Q: What does mBJ give for Sn6SiO8 (#186) (-2.4% equibiaxial strain in (0001))?
A: The calculated direct gap Eg,dir is 1.819 eV.

Task: estimate the DFT (PBEsol) result for ordered Sn0.5Si0.5O2 (#65) (-1% equibiaxial strain in (001)) (remark: without LO-TO splitting).
Answer: ω_max(Γ) 848 1/cm

Experimentally, unstrained PtSb2 (Pa-3) has a volume of 22.28 Å³/atom (diffraction).
Task: estimate the DFT (PBE) result for pyrite-type PtSb2 (Pa-3) (+3% biaxial strain in the (001) plane).
Answer: volume 24 Å3/atom

Experimentally, C (Fd-3m) at ambient pressure has a volume of 5.67 Å³/atom (diffraction).
Q: What does r2SCAN meta-GGA give for diamond (C) (under 2 GPa pressure)?
A: The volume is 6 Å3/atom.

Q: What does r2SCAN meta-GGA give for SnSi5Ge6 (#6)?
A: The calculated E_gap is 0.6 eV.

Measurements on unstrained AgBr (Fm-3m) find a band gap of 2.6 eV (optical excitation energy).
Task: estimate the GW (G0W0 from PBE) result for AgBr (#216) (+1% equibiaxial strain in (001)).
Answer: calculated E_gap 2.4 eV

Q: What does MEAM (force field) give for Pt5Al3 (Pbam) (-1.2% biaxial strain in the (001) plane)?
A: The strain energy is 3.894 meV per atom and the half-trace of the in-plane stress tensor (compression negative) is -3.736 GPa.

Task: estimate the DFT (PBE) result for ordered W0.5Mo0.5O2 (#65) (uniaxial strain ∥ [010]: +1.5%).
Answer: wavenumber of the lowest-lying optical phonon at the Brillouin zone centre (negative if imaginary) 152.9 1/cm